We ran HSE06 on GdV2O4 in Pnma and found that its largest atomic moment is 6.85 μB, its magnetisation is 0.00 T and its lead of parallel spins over the best other order is -51 meV per magnetic atom. When Co6TeY12 in Im-3, #204 is calculated with r²SCAN, the largest atomic moment is 0.96 μB, the magnetisation is 0.05 T, the size of the spin polarisation at Fermi level is 56 % and the lead of parallel spins over the best other order is 6 meV per magnetic atom. We ran HSE06 on O4SnV in P2/c, #13 and found that its largest atomic moment is 0.78 μB, its magnetisation is 0.00 T and its lead of parallel spins over the best other order is -30 meV per magnetic atom. We ran r²SCAN on Nb2O6Sc in P4_2/mnm, #136 and found that its largest atomic moment is 0.19 μB, its magnetisation is 0.00 T, its size of the spin polarisation at Fermi level is 0.00 % and its lead of parallel spins over the best other order is -12 meV per magnetic atom. When CCr2DySi2 in P4/mmm, #123 is calculated with r²SCAN (remark: 4f moments left out), the largest atomic moment is 1.35 μB, the magnetisation is 0.00 T, the size of the spin polarisation at Fermi level is 0.00 % and the lead of parallel spins over the best other order is -17 meV per magnetic atom. When Co2Er2Fe in Immm, #71 is calculated with r²SCAN (remark: 4f moments left out), the largest atomic moment is 2.75 μB, the magnetisation is 0.00 T, the size of the spin polarisation at Fermi level is 0.00 % and the lead of parallel spins over the best other order is -41 meV per magnetic atom. We ran r²SCAN on Co2Ga3Mn in P4/mmm, #123 and found that its largest atomic moment is 3.33 μB, its magnetisation is 0.00 T, its size of the spin polarisation at Fermi level is 0.00 % and its lead of parallel spins over the best other order is -9 meV per magnetic atom. When Cr3O9Sr4 in C2, #5 is calculated with r2SCAN+U, the largest atomic moment is 2.32 μB, the magnetisation is 0.00 T and the lead of parallel spins over the best other order is -84 meV per magnetic atom. We ran r²SCAN on Al2Ti3Zn2 in I4/mmm, #139 (remark: the magnetic order is undecided) and found that its largest atomic moment is 0.79 μB, its magnetisation is 0.00 T, its size of the spin polarisation at Fermi level is 0.00 % and its lead of parallel spins over the best other order is 0.0 meV per magnetic atom. When NiTeO3 (nickel tellurite) in Pnma, #62 is calculated with r2SCAN+U+rVV10, the largest atomic moment is 1.69 μB, the magnetisation is 0.00 T and the lead of parallel spins over the best other order is -26 meV per magnetic atom. Experimentally, it has an ordered moment of 1.88 μB (for Ni, along b, 2.5 K, neutron powder diffraction). We ran r²SCAN on Fe5K2Se5 in I4/m, #87 (remark: the magnetic order is undecided) and found that its largest atomic moment is 3.10 μB and its magnetisation is 0.00 T. We ran r²SCAN on Cu2MnSiTe4 in I-42m, #121 and found that its largest atomic moment is 4.36 μB, its magnetisation is 0.00 T and its lead of parallel spins over the best other order is -8 meV per magnetic atom. We ran r²SCAN on MnSiY in Pnma, #62 and found that its largest atomic moment is 3.66 μB, its magnetisation is 0.00 T, its size of the spin polarisation at Fermi level is 0.00 % and its lead of parallel spins over the best other order is -116 meV per magnetic atom. When MnPd2 in Pnma, #62 is calculated with r²SCAN, the largest atomic moment is 4.16 μB, the magnetisation is 0.00 T, the size of the spin polarisation at Fermi level is 0.00 % and the lead of parallel spins over the best other order is -88 meV per magnetic atom. When it is measured, the ordered moment is 4 μB (orthorhombic, powder, for Mn, sample with 32 at% Mn, neutron diffraction). When Ce2PbH2 in I4/mmm is calculated with r²SCAN, the largest atomic moment is 0.94 μB, the magnetisation is 0.00 T, the size of the spin polarisation at Fermi level is 0.00 % and the lead of parallel spins over the best other order is -8 meV per magnetic atom. We ran HSE06 on Gd2O4Sr in Pnma, #62 and found that its largest atomic moment is 6.86 μB, its magnetisation is 0.00 T and its lead of parallel spins over the best other order is -2 meV per magnetic atom. As measured, it has an ordered moment of 6.8 μB (for Gd, 1.6 K, powder neutron diffraction). When CuSb2F12 (copper(II) hexafluoroantimonate) in P-1, #2 is calculated with r2SCAN+rVV10 (remark: the magnetic order is undecided), the largest atomic moment is 0.80 μB, the magnetisation is 0.06 T and the lead of parallel spins over the best other order is 0.0 meV per magnetic atom. When In4Mn in Im-3m, #229 is calculated with r²SCAN, the largest atomic moment is 3.16 μB, the magnetisation is 0.00 T, the size of the spin polarisation at Fermi level is 0.00 % and the lead of parallel spins over the best other order is -208 meV per magnetic atom. We ran r²SCAN on Sc3Ni2Ir in P-3m1 and found that its largest atomic moment is 0.37 μB, its magnetisation is 0.02 T and its size of the spin polarisation at Fermi level is 7 %. We ran r²SCAN on Co8Fe4GaSi3 in R-3m, #166 and found that its largest atomic moment is 3.06 μB, its magnetisation is 1.51 T, its size of the spin polarisation at Fermi level is 100 % and its lead of parallel spins over the best other order is 90 meV per magnetic atom. We ran r²SCAN on Ge5Mn12 in I4/m, #87 and found that its largest atomic moment is 3.85 μB, its magnetisation is 0.65 T, its size of the spin polarisation at Fermi level is 62 % and its lead of parallel spins over the best other order is -79.4 meV per magnetic atom. When La3SiSn in Cmcm, #63 is calculated with r2SCAN+rVV10, the largest atomic moment is 0.24 μB, the magnetisation is 0.00 T, the size of the spin polarisation at Fermi level is 0.00 % and the lead of parallel spins over the best other order is -10 meV per magnetic atom. We ran r²SCAN on Ag3LaNi4O12 in Im-3, #204 and found that its largest atomic moment is 0.97 μB, its magnetisation is 0.23 T, its size of the spin polarisation at Fermi level is 100 % and its lead of parallel spins over the best other order is 19 meV per magnetic atom. We ran r²SCAN on Mn2Rh in Cmcm, #63 and found that its largest atomic moment is 3.80 μB, its magnetisation is 0.00 T, its size of the spin polarisation at Fermi level is 0.00 % and its lead of parallel spins over the best other order is -286 meV per magnetic atom. We ran r²SCAN on AlB2-type chromium diboride and found that its largest atomic moment is 1.91 μB, its magnetisation is 0.00 T, its size of the spin polarisation at Fermi level is 0.00 % and its lead of parallel spins over the best other order is -28 meV per magnetic atom. As measured, it has an ordered moment of 0.5 μB (for Cr, in a cycloidal order, by neutron scattering, on a very thin sample). We ran r2SCAN+U on MnO5V2 in Cmcm, #63 and found that its largest atomic moment is 4.10 μB, its magnetisation is 0.00 T and its lead of parallel spins over the best other order is -7.4 meV per magnetic atom. When Hf2Co17 in R-3m is calculated with r²SCAN, the largest atomic moment is 1.91 μB, the magnetisation is 1.42 T, the size of the spin polarisation at Fermi level is 50 % and the lead of parallel spins over the best other order is 182 meV per magnetic atom. We ran r²SCAN on Ni2AlO4 in Fd-3m (remark: the magnetic order is undecided) and found that its largest atomic moment is 1.34 μB, its magnetisation is 0.53 T, its size of the spin polarisation at Fermi level is 100 % and its lead of parallel spins over the best other order is 3 meV per magnetic atom. We ran r2SCAN+U on Cs2F6KMn in I4/mmm, #139 (remark: the magnetic order is undecided) and found that its largest atomic moment is 3.31 μB, its magnetisation is 0.25 T and its lead of parallel spins over the best other order is 0.0 meV per magnetic atom. When Ti3P in P42/n is calculated with r²SCAN, the largest atomic moment is 0.34 μB, the magnetisation is 0.00 T, the size of the spin polarisation at Fermi level is 0.00 % and the lead of parallel spins over the best other order is -5 meV per magnetic atom. We ran r2SCAN+U on Sr5V3O13 in P63/m and found that its largest atomic moment is 0.89 μB, its magnetisation is 0.00 T and its lead of parallel spins over the best other order is -5 meV per magnetic atom. When Cu2FeO4 in Imma is calculated with r2SCAN+U, the largest atomic moment is 3.98 μB, the magnetisation is 0.00 T and the lead of parallel spins over the best other order is -35 meV per magnetic atom.